First-principles data

r²SCAN predicts that orthorhombic calcium iridium oxide (CaIrO4) in Fdd2, No. 43 has a formation energy per atom of -1.52 eV per atom.
PBE gives O3-TiNaO2 a largest atomic magnetic moment of 0.17 μ_B, a magnetisation μ_0M of 0.00 T, a magnitude of the spin polarization at the Fermi level of 0.0 % and a min(E_non-FM) − E_FM of -1 meV per magnetic atom.
PBE predicts that trigonal calcium indium gallium arsenide (CaInGaAs2) in P-3m1, No. 164 has a formation energy per atom of -0.61 eV per atom.
diffusion Monte Carlo on cohesion (with LDA's fixed nodes) predicts that orthorhombic Be3AsP in I2_12_12_1, No. 24 has a cohesive energy E_coh from diffusion quantum Monte Carlo of 3.51 eV per atom.
HSE06 gives BaSrCe2O6 in Pmn21 a computed VBM–CBM gap of 4.17 eV.
PBE gives Nb2PSe2 in R-3m an atomic volume of 22.5 Å³/atom.
r²SCAN+U+rVV10 gives orthorhombic W2HI2Br3 in Ama2, No. 40 a formation energy per atom of -0.25 eV per atom.
r²SCAN gives RaNiMn2O6 in P-31m a ρ of 5.96 g/cm^3, an energy relative to competing phases of 15 meV per atom and a cohesive energy of 5.10 eV per atom.
r²SCAN predicts that orthorhombic Tm-Mn-Al compound TmMn6Al6 in Imm2, No. 44 has an atomic volume of 15.4 Å³/atom.
PBE predicts that CeIr2 in Fd-3m (no spin) has a bulk modulus B of 195 GPa.
r²SCAN+rVV10 predicts that tetragonal ordered K1.5Na0.5WTcO6 in I-42d, No. 122 has a largest atomic magnetic moment of 1.39 μ_B, a magnetisation μ_0M of 0.00 T and a min(E_non-FM) − E_FM of -230 meV per magnetic atom.
HSE06 predicts that monoclinic Ag2AsS2 in C2/m, No. 12 has a computed VBM–CBM gap of 1.94 eV.
r²SCAN predicts that tetragonal Mg-V-Rh-Pd compound MgV2Rh4Pd5 in P4/mmm, No. 123 has a bulk modulus B of 205 GPa.
DD-r²SCANH with spin-orbit coupling predicts that KCu3S2 in C2/m has a smallest vertical gap relative to the band gap E_g, both from DD-r2SCANH of 0.07 eV.
r²SCAN gives CaCeV2O8 in I-4m2 a formation energy per atom of -3.09 eV per atom.
r²SCAN+rVV10 gives tetragonal Bi2GdO4I in P4/mmm, No. 123 an atomic volume of 18.4 Å³/atom. In experiments on it, the volume is 18.45 Å³/atom (diffraction).
RPBE against the same mixture gives orthorhombic tantalum nickel silicide (Ta2NiSi2) in Immm, No. 71 (compare: mixture) a ΔE_RPBE vs. competing-phase mixture of -20 meV per atom.
PBE gives Sr2MoO5 in Cmcm (no spin) a formation energy per atom of -2.52 eV per atom.
r²SCAN+rVV10 predicts that orthorhombic TlSbO4 in Cmmm, No. 65 has a magnetic moment per atom of 0.00 μB/atom.
r²SCAN gives Co7Al in Fm-3m a computed VBM–CBM gap of 0.00 eV.
HSE06 gives orthorhombic LiBH4 in Fdd2, No. 43 a formation energy per atom of -0.33 eV per atom. As measured, LiBH4 (orthorhombic, Pnma) has a formation enthalpy of -191 kJ/mol, or -0.33 eV/atom.
HSE06 predicts that TlLaHf2S6 in Pmn21 has a computed VBM–CBM gap of 1.76 eV.
PBE predicts that trigonal Co2IO6 in P312, No. 149 (compare: mixture) has a PBE band gap of 0.27 eV.
r²SCAN gives monoclinic BaLaBO6C in P2_1/m, No. 11 an atomic volume of 14.3 Å³/atom.
r²SCAN predicts that tetragonal Ba-Hg-Cd-Zn compound Ba3Hg2Cd6Zn4 in I4/mmm, No. 139 has a magnetic moment per atom of 0.00 μB/atom.
r²SCAN predicts that tetragonal lithium silver sulfide (Li3AgS2) in P4_2/mcm, No. 132 has a ρ of 3.04 g/cm^3, an energy relative to competing phases of 21 meV per atom and a cohesive energy of 3.40 eV per atom.
G0W0 from r²SCAN (with r²SCAN's spin-orbit coupling added) gives monoclinic thallium tin sulfide (Tl2SnS3) in P2_1/m, No. 11 a computed smallest direct gap from G0W0 with spin-orbit coupling of 1.35 eV and a computed offset of the smallest direct gap above the band gap in G0W0 with SOC of 0.06 eV.
r²SCAN gives KCrSnO4 in Pm a magnetic moment per atom of 0.00 μB/atom.
r²SCAN+rVV10 predicts that BiGeTe3 in R-3 has an atomic volume of 33.9 Å³/atom.
r²SCAN predicts that monoclinic sodium bromide (NaBr2) in C2/m, No. 12 has an atomic volume of 30.6 Å³/atom.
HSE06 gives monoclinic AlSI in P2/c, No. 13 a computed direct band gap of 4.51 eV.
PBE predicts that tetragonal ordered YOBr0.25Cl0.75 in P4mm, No. 99 has a computed direct band gap of 4.88 eV.